Simulation summary

Experimentally, KI (Fm-3m) has a band gap of 6.3 eV. At the r2SCAN+rVV10 with independent particles and HSE06's gap, where absorption reaches 1 per μm level, KI (Fm-3m) (on the r2SCAN+rVV10 structure) shows a calculated optical bandgap of 5.04 eV.
At the r2SCAN+D4 level, B19 MoPt shows a cell volume per atom of 15.0 Å^3/atom.
According to vdW-DF3-opt2, GdVO4 (I41/amd) has a Gd spin moment of 6.82 μB.
According to r2SCAN, orthorhombic BaSn$_2$S$_5$ (Pccn) has an atomization energy per atom of 3.93 eV atom⁻¹.
According to PBE, Be2C (Fm-3m) has an incompressibility of 202 GPa.
At the r2SCAN0 level, rhombohedral PrAlO$_3$ (R$\bar{3}$c) shows an ε$_∞$ of 3.93.
Experimentally, YNiSi3 (Cmmm) has a Debye temperature of 466 K (orthorhombic Cmmm, single crystal, calorimetric, thermal relaxation calorimetry). According to r2SCAN, orthorhombic YNiSi$_3$ (Cmmm) has a longitudinal sound velocity of 7.35 km/s, a speed of sound (shear) of 4.45 km/s and a Debye temperature of 577 K.
Experimentally, GaP (F-43m) has a = 5.45 Å (zincblende, table headed low temperature). At the r2SCAN level, GaP shows a lattice parameter a of 5.451 Å.
At the MS2 level, orthorhombic La$_3$CuO$_2$S$_3$ (Pnma) shows a calculated E$_g$^dir of 1.15 eV.
At the MS2 level, La3S4 (I-43d) shows a net magnetization of 0.00 μ_B/atom.
According to DD-RSH-CAM with spin-orbit coupling, bytízite (Cu$_3$SbSe$_3$) (using the r²SCAN-relaxed structure) has a calculated E$_g$^dir of 1.74 eV.
At the G0W0@PBE level, Ba2ZnWO6 (Fm-3m) (on the r2SCAN structure) shows a calculated E$_{gap}$ of 4.63 eV.
According to r2SCAN0, double perovskite La$_2$MgTiO$_6$ (remark: of the electrons alone, at long wavelengths) has a refr. index of 2.07 and a birefringence of 0.0300.
At the HSE06 level, rhombohedral RbBO$_2$ (R$\bar{3}$c) shows a calculated E$_g$^dir of 5.59 eV.
In experiments on RbAg2SbS4 (P3221), the volume is 26.49 Å³/atom (diffraction). At the MS2 level, trigonal RbAg$_2$SbS$_4$ (P3$_2$21) shows a cell volume per atom of 26.8 Å^3/atom.
According to HSE06, L21 Ni$_2$NbAl has a ΔH$_f$ of -0.46 eV atom⁻¹.
Experimentally, BPO4 (I-4) has a = 4.33 Å (powder, X-ray diffraction). According to HSE06+D3, cristobalite-type BPO4 (I-4) has a lattice parameter a of 4.321 Å and a unit-cell parameter c of 6.640 Å.
When LaOCl (P4/nmm) is measured, a = 4.12, c = 6.882 Å (298 K, X-ray powder diffraction). At the revTPSS level, tetragonal LaOCl (P4/nmm) shows a lattice parameter a of 4.113 Å and a unit-cell parameter c of 6.898 Å.
At the r2SCAN0 level, monoclinic FeTe$_2$O$_5$Br (P2$_1$/c) shows a lattice parameter a of 13.508 Å, a b-axis length of 6.587 Å, a unit-cell parameter c of 14.357 Å and a lattice parameter β of 108.19 deg.
Measurements on Cd2SiO4 (Fddd) find a bulk modulus of 119.5 GPa (thenardite structure, high-pressure structure refinement). At the SCAN, Reuss's bound, as under hydrostatic pressure level, thenardite-type Cd$_2$SiO$_4$ shows an incompressibility of 123 GPa.
Experiment gives TmAu3 (Pmmn) a = 5.068, b = 6.03, c = 4.93 Å (diffraction, on the paper's own axes). According to r2SCAN, orthorhombic TmAu$_3$ (Pmmn) has a lattice parameter a of 4.971 Å, a b-axis length of 6.073 Å and a unit-cell parameter c of 5.080 Å.
As measured, Sm2O3 (C2/m) has a formation enthalpy of -1815 kJ/mol, or -3.7631 eV/atom (B-type (monoclinic), 298.15 K, combustion calorimetry). According to rVV10, monoclinic Sm$_2$O$_3$ (C2/m) has a ΔH$_f$ of -3.61 eV atom⁻¹.
According to PBE+D3, orthorhombic SrBi$_2$Nb$_2$O$_9$ (Cmc2$_1$) has a ΔH$_f$ of -2.34 eV atom⁻¹.
Experiment gives CsTbCdSe3 (Cmcm) a volume of 31.23 Å³/atom (153 K, diffraction). According to rev-vdW-DF2, orthorhombic CsTbCdSe$_3$ (Cmcm) has a cell volume per atom of 31.2 Å^3/atom.
At the PBE level, Ba2B6O9(OH)4 (P21) shows a lattice parameter a of 6.935 Å, a b-axis length of 8.794 Å, a unit-cell parameter c of 8.591 Å and a lattice parameter β of 100.96 deg.
According to MACE-MPA-0 (a learned potential that was trained on PBE), at its own relaxed structure and not DFT's, hexagonal TbB$_2$ (P6/mmm) has a ΔH$_f$ of -0.55 eV atom⁻¹.
Experimentally, Tl3PS4 (Pnma) has a = 8.733, b = 10.849, c = 8.959 Å (diffraction, on the paper's own axes). According to PBEsol, orthorhombic Tl$_3$PS$_4$ (Pnma) has a lattice parameter a of 8.737 Å, a b-axis length of 10.640 Å and a unit-cell parameter c of 8.949 Å.
According to LAK, zircon-type YAsO4 (I41/amd) (on the r2SCAN structure) has a calculated E$_{gap}$ of 5.05 eV.
At the r2SCAN+rVV10 with independent particles and HSE06's gap, where absorption reaches 1 per μm level, BaLa2In2Se7 (Pbam) (on the r2SCAN+rVV10 structure) shows a calculated optical bandgap of 1.90 eV.
When BP (F-43m) is measured, the band gap is 2.1 eV (zincblende, 300 K). At the vdW-DF3-opt2 level, zinc-blende BP (F-43m) shows a calculated E$_{gap}$ of 1.27 eV.
At the r2SCAN0 level, chalcopyrite ZnSnP$_2$ shows a cell volume per atom of 22.4 Å^3/atom.
Experimentally, ZnIn2Te4 (I-4) has a band gap of 1.4 eV (indirect, photoconductivity). At the HSE06 with spin-orbit coupling level, tetragonal ZnIn$_2$Te$_4$ (I$\bar{4}$) (using the r2SCAN-rVV10 relaxed structure) shows a calculated E$_{gap}$ of 1.42 eV.